* GaScN2 (R3m): MS2 (remark: doubtful: the cell isn't fully relaxed) volume per atom 13.0 Å3/atom
* wurtzite GaAs (P63mc): DFT (r2SCAN) elastic constant C33 165.5 GPa, elastic constant C44 37.96 GPa, isotropic Poisson ratio (VRH) 0.241, hardness (Vickers, empirical estimate) 7.017 GPa, longitudinal acoustic velocity (polycrystalline average) 5.094 km/s, polycrystalline transverse sound velocity 2.976 km/s; vs lab value: GaAs (F-43m): Knoop hardness 750 kgf/mm² (50 g load), longitudinal speed of sound 5150 m/s, or 5.15 km/s, transverse speed of sound 3.35 km/s (single crystal, 300 K, piezoelectrically active shear mode); GaAs (sphalerite, F-43m): Poisson's ratio 0.29
* L12 Pt3Sn: MS2 density of electronic states g(E) within roughly 0.2 eV on either side of the Fermi level 0.309 states/eV per atom, Fermi velocity averaged over the Fermi surface 3.046 10⁵ m/s
* HfZr3O8 (I-42m), (110) in-plane biaxial strain of -1.5%: DFT (PBEsol) (remark: doubtful) hole conductivity effective mass (directional harmonic mean) 1.516 m_e
* AlB3As4 (Pmm2): WC (remark: doubtful: the gap is so narrow that the bands may be crossed or inverted) calculated E_g (direct) 0.291 eV
* MnFeAs (P-62m), -3% biaxial strain in the (10-10) plane: DFT (PBE) cell parameter along the c axis 3.242 Å, calculated density 8.091 g/cm^3, nearest-neighbor distance averaged over all atoms 2.388 Å, d_min(As–first shell) 2.309 Å, largest As–ligand distance in the first coordination shell 2.576 Å, lattice strain perpendicular to the (10-10) planes 2.974 %; vs lab value: unstrained MnFeAs (P-62m): a = 6.263, c = 3.544 Å (diffraction)
* Mg4HgO5 (R-3m): DFT (PBEsol) (remark: doubtful: it includes the strain energy of another functional's geometry) E_f -2.25 eV per atom
* MnFeIrNi5 (Pmm2): PET-OMat-S (machine-learned potential) E_f -0.10 eV per atom